RbLi2AsBr6 [R-3] by r2SCAN → cell volume per atom 32.6 A^3/atom
hcp Ni [P63/mmc] by PBEsol → cell volume per atom 10.4 A^3/atom [experiment: Ni (Fm-3m): volume 10.94 Å³/atom (293 K, diffraction)]